Sc3CuAl2, (101) film, about 12 Å thick ({310} on the underlying cubic axes), with Ga for the outermost Al by PBEsol => WF 3.6 eV
CdO in I4/m by PBEsol => atomic volume 19 A^3/atom [measured: CdO (Fm-3m): volume 12.94 Å³/atom (diffraction)]
KZnSb in P-6m2 by HSE06 => theoretical maximum gap around the Fermi energy 1.217 eV, theoretical highest occupied to lowest unoccupied eigenvalue gap 1.217 eV
(110) Sc5Ag4In surface in P4/mmm, 9.6 Å film by r2SCAN => WF 3.7 eV
(10-10) MgZn2F6 surface in P-31m, 4.4 Å film by HSE06 => E_surf 0.7 J m⁻²
ordered Mg0.5Zn0.5Al2O4 in R3m, V_{Mg}^× center, 56-atom cell by MS0 => net magnetic moment of the simulation cell (spin only) 2 μB, maximum site-projected spin moment 0.361 μB
Sc4Al3N7 in C2/m, Cd_{Al} center (site 1 of 2), 1 in 9 by HSE06 => substitution energy 6.0 eV
(010) SnSi8C surface in Cm, 3.7 Å film by r2SCAN => EA 4.4 eV
LiNiPO4 in Cmcm, Ge_{P} center, 1 in 6 by mBEEF => net magnetic moment of the simulation cell (spin only) 11 μB, maximum site-projected spin moment 1.662 μB
(010) TbIr2B2 surface in Fddd, 9.2 Å film by PBEsol => magnetization M 1.2 Bohr magnetons per atom
hexagonal LiO in P63/mmc, Ag substituting for Li (site 2 of 2), 1 in 16 by PBEsol+SOC => theoretical maximum gap around the Fermi energy 1.103 eV, theoretical highest occupied to lowest unoccupied eigenvalue gap 1.103 eV [measured: undoped LiO (P63/mmc): optical gap 3.0 eV (powder, 295 K, UV/Vis diffuse reflectance)]
CaPb2Br6 in C2/m by rVV10 => min. optical phonon freq. at Γ (imag. as negative) 29.65 cm⁻¹